formula & space group & case & theory & result & experimental value \\
\hline
Cu$_{2}$CdGeTeSe$_{3}$ & Cm, no. 8 & - & r²SCAN+rVV10 & bulk modulus 63 GPa & - \\
Hf4Zr3N8 & C2/m & - & LDA & formation energy -2.04 eV/atom & - \\
BaPbGeO4 & P212121 & - & HSE06 & formation energy -1.99 eV/atom & - \\
LaAc$_{4}$Pt$_{4}$(101) surface & C2/m, no. 12 & - & r2SCAN & work function 2.92 eV & - \\
barium zinc niobate & Cmmm, no. 65 & - & r2SCAN & density 6.41 g/cm³; energy above competing phases 32 meV/atom; cohesive energy 6.03 eV/atom & Ba3ZnNb2O9 (1:2 ordered hexagonal perovskite, P-3m1): density = 6.511 g/cm³ (theoretical density from lattice parameters) \\
Y2ZrN3 & Immm & - & r2SCAN & net magnetic moment 0.00 μB/atom & - \\
BiCo8O4(PO4)3F4 & P1 & - & r²SCAN+U, without spin-orbit coupling, at 300 K & density-of-states mass of the electrons 0.86 mₑ; density-of-states mass of the holes 8.66 mₑ & - \\
Pb$_{2}$La$_{2}$O$_{7}$(211) surface & Fd$\bar{3}$m, no. 227 & - & r2SCAN & surface energy 1.26 J/m2 & - \\
Bi$_{2}$Mg$_{4}$O$_{9}$ & P$\bar{3}$c1, no. 165 & - & a calculation of effective masses (r²SCAN on HSE06's structure, without spin-orbit coupling) & electron mass in the lightest direction 0.35 mₑ; electron mass in the heaviest direction 0.36 mₑ; density-of-states mass of the electrons 0.34 mₑ; electrons' distance to the next band at their edge 0.92 eV; electrons' least distance to the next band, among the states near their edge 0.68 eV; distance from the electrons' edge to the other spin's 0.00 eV & - \\
HfTeO$_{5}$ & Cc, no. 9 & - & DD-r²SCANH with spin-orbit coupling & excess of the least direct gap over the band gap by DD-r2SCANH 0.04 eV & - \\
CaNi$_{2}$Si$_{2}$(103) surface & I4/mmm, no. 139 & spin-paired calculation & r2SCAN & work function 3.84 eV & - \\
Tl$_{4}$Au$_{6}$Se$_{5}$ & P31m, no. 157 & - & r2SCAN & shear modulus 4 GPa; Young's modulus 11 GPa & - \\
SrCaAl2Si2N6 & P1 & - & r2SCAN & net magnetic moment 0.00 μB/atom & - \\
CoSnAs & Pmn2$_{1}$, no. 31 & - & r²SCAN+rVV10 & density 8.02 g/cm³; cohesive energy 3.93 eV/atom; states at Fermi level 0.467 per eV per atom & - \\
A15 niobium-tin(221) surface & Pm$\bar{3}$n, no. 223 & - & r²SCAN+rVV10 & work function 4.00 eV & - \\
Zr$_{3}$Co$_{8}$Cu & R$\bar{3}$m, no. 166 & - & r2SCAN & mean surface energy of the equilibrium shape 2.26 J/m²; share of the equilibrium shape on its main form of face 25 %; flatness of the equilibrium shape 1.03; elongation of the equilibrium shape 1; sphericity of the equilibrium shape 0.97; formation energy of a 5 nm particle 0.073 eV per atom & - \\
SrPt$_{2}$As$_{2}$(010) surface & P2$_{1}$/c, no. 14 & - & r2SCAN & work function 3.95 eV & - \\
Ag$_{3}$NSeO$_{3}$ & R3c, no. 161 & - & r²SCAN+rVV10 & formation energy -0.12 eV/atom & - \\
ZnBe$_{3}$Te$_{4}$ & R3m, no. 160 & - & DD-r²SCANH with spin-orbit coupling & theoretical band gap 2.47 eV & - \\
BaTi$_{2}$As$_{2}$O(113) surface & P4/mmm, no. 123 & - & LDA & work function 3.73 eV & - \\
V$_{8}$C$_{7}$ & P4$_{3}$32, no. 212 & Cl interstitial defect (Cl$_\text{i}$) & r2SCAN & binding energy of one added Cl atom -1.93 eV; volume that one added Cl atom takes up 13.1 Å³; change of the cell's net moment with one Cl atom added 0.00 μB & - \\
C6H8N4S & P21/c & (100) surface & r²SCAN+rVV10 & surface energy 0.16 J/m2 & - \\
NaIr2Si2 & I4/mmm & - & r2SCAN & bulk modulus 140 GPa & - \\
CrB-type LaGa & - & - & r2SCAN & volume 28.1 Å³/atom & - \\
rock-salt tantalum carbide & - & - & r2SCAN & volume 11.1 Å³/atom & volume = 11.04 Å³/atom (diffraction) \\
LaPd$_{2}$Al$_{3}$(11$\bar{2}$0) surface & P6/mmm, no. 191 & - & r2SCAN & surface energy 1.45 J/m2 & - \\
strontium gallate & P2$_{1}$/c, no. 14 & - & r2SCAN & surface energy of the lowest termination of the easiest face 0.98 J/m² & - \\
monoclinic LaPt$_{2}$Ge$_{2}$(10$\bar{2}$) surface & P2$_{1}$/c, no. 14 & - & r2SCAN & work function 3.09 eV & - \\
Sn$_{3}$As$_{2}$Te$_{6}$ & R$\bar{3}$m, no. 166 & - & r²SCAN+rVV10 & volume 29.9 Å³/atom & - \\
Ni$_{2}$GaO$_{2}$(BO$_{3}$) ludwigite(201) surface & - & - & r²SCAN+U & ionization energy 5.66 eV & - \\
cesium tetraiodocadmate & Pnma, no. 62 & - & r2SCAN & formation energy -1.36 eV/atom & - \\
AgFe$_{2}$Cl$_{6}$ & C2, no. 5 & - & r²SCAN+U+rVV10 & shear modulus 6 GPa; Young's modulus 17 GPa & - \\